{"formula": "tetragonal AuRhZnZr", "sg": "I4̄m2, No. 119", "xc": "PBEsol", "volume [Å³/atom]": 16.0}
{"formula": "monoclinic O₅Ta₂", "sg": "C2/m, No. 12", "case": "under an applied pressure of 9 GPa", "xc": "r²SCAN", "volume [Å³/atom]": 12.9, "experimental value": "O5Ta2 (Pmmm) at ambient pressure: volume = 12.73 Å³/atom (diffraction)"}
{"formula": "triclinic Cd₅MgS₄Te₂", "sg": "P1, No. 1", "xc": "PET-MAD-S 1.6 (machine-learned potential)", "volume [Å³/atom]": 27.9}
{"formula": "orthorhombic AlZr₅", "sg": "Cmmm, No. 65", "xc": "PBEsol", "volume [Å³/atom]": 21.0}
{"formula": "tetragonal Hf₄Zr", "sg": "I4/m, No. 87", "xc": "r²SCAN", "volume [Å³/atom]": 22.6}
{"formula": "orthorhombic BaGe₃Rh", "sg": "Fmm2, No. 42", "xc": "BEEF-vdW", "volume [Å³/atom]": 22.0}
{"formula": "KC", "sg": "P-62m", "xc": "PBEsol", "volume [Å³/atom]": 23.1, "experimental value": "KC (C2/m): volume = 32.07 Å³/atom (diffraction)"}
{"formula": "tetragonal In₂Mg₃Zn", "sg": "P4/mmm, No. 123", "xc": "r²SCAN", "volume [Å³/atom]": 21.0}
{"formula": "fluorite-type CoSi2", "sg": "Fm-3m", "case": "-1% uniaxial strain along [111]", "xc": "LDA", "volume [Å³/atom]": 12.2, "experimental value": "unstrained CoSi2 (Fm-3m): volume = 12.87 Å³/atom (diffraction)"}
{"formula": "HfAlB4", "sg": "P6/mmm", "case": "2 + 2 superlattice", "xc": "r²SCAN", "volume [Å³/atom]": 9.2}
{"formula": "orthorhombic Cd₂Hg₃S₃Se₂", "sg": "Imm2, No. 44", "xc": "r²SCAN+D3(BJ)", "volume [Å³/atom]": 26.7}
{"formula": "monoclinic Pb₃S₅SeSn₃", "sg": "Cm, No. 8", "case": "+1.5% (100) biaxial strain", "xc": "HSE06", "volume [Å³/atom]": 28.0}
{"formula": "tetragonal LiNaS", "sg": "P4/nmm, No. 129", "xc": "r²SCAN", "volume [Å³/atom]": 17.3}
{"formula": "orthorhombic GaNV₃", "sg": "Cmcm, No. 63", "xc": "r²SCAN+D3(BJ)-ATM", "volume [Å³/atom]": 11.6}
{"formula": "tetragonal GaIn₂Sc₃", "sg": "P4/mmm, No. 123", "xc": "r²SCAN", "volume [Å³/atom]": 21.0}
{"formula": "trigonal Ag₃RbTe₂", "sg": "P3̄m1, No. 164", "xc": "LDA", "remark": "doubtful: it relaxed to a cell whose proportions differ from the given one's by over 8%", "volume [Å³/atom]": 31.1, "experimental value": "Ag3RbTe2 (C2/m): volume = 28.47 Å³/atom (diffraction)"}
{"formula": "rhombohedral SSc₄", "sg": "R3̄m, No. 166", "xc": "r²SCAN", "volume [Å³/atom]": 22.8}
{"formula": "rhombohedral GeSi₆Sn", "sg": "R3m, No. 160", "xc": "GFN1-xTB (tight binding)", "volume [Å³/atom]": 23.2}
{"formula": "NaAlSe2", "sg": "C2/c", "xc": "r²SCAN", "volume [Å³/atom]": 25.1}
{"formula": "tetragonal Cu₃SbSe₄", "sg": "I4̄2m, No. 121", "xc": "PET-OMAD-S (machine-learned potential)", "volume [Å³/atom]": 22.1, "experimental value": "volume = 22.59 Å³/atom (diffraction)"}
{"formula": "rhombohedral AsGa₂In₃Sb₄", "sg": "R3m, No. 160", "xc": "optB88-vdW", "volume [Å³/atom]": 33.1}
{"formula": "SNF", "sg": "P-421c", "case": "at 4 GPa", "xc": "r²SCAN+rVV10", "volume [Å³/atom]": 12.3}
{"formula": "triclinic Al₃In₉Ru₄", "sg": "P1, No. 1", "case": "+2.4% (001) biaxial strain", "xc": "PBEsol", "volume [Å³/atom]": 21.3}
{"formula": "triclinic H₄In₃S₄Tl", "sg": "P1, No. 1", "xc": "MACE-MPA-0+D3(BJ) (machine-learned potential)", "volume [Å³/atom]": 24.6}
{"formula": "tetragonal CrTi₅", "sg": "P4/mmm, No. 123", "xc": "PET-OMat-S (machine-learned potential)", "volume [Å³/atom]": 16.3}
{"formula": "LaRhP", "sg": "P-6m2", "xc": "PET-OMAD-S (machine-learned potential)", "volume [Å³/atom]": 20.0}
{"formula": "Ti5NbC3", "sg": "P31m", "xc": "r²SCAN", "volume [Å³/atom]": 13.3}
{"formula": "cubic AlCoIrZr", "sg": "F4̄3m, No. 216", "case": "-1.2% (001) biaxial strain", "xc": "r²SCAN", "volume [Å³/atom]": 14.9}
{"formula": "orthorhombic Al₄NiPdRu₄", "sg": "Amm2, No. 38", "xc": "HSE06", "volume [Å³/atom]": 13.2}
{"formula": "Sn2Ge5C", "sg": "Cmm2", "xc": "PBEsol+D3", "volume [Å³/atom]": 22.1}
{"formula": "Cd4GeS5", "sg": "I4/mmm", "xc": "MS1", "volume [Å³/atom]": 20.5}
{"formula": "Sr2ZnO3", "sg": "Immm", "xc": "r²SCAN0", "volume [Å³/atom]": 14.7}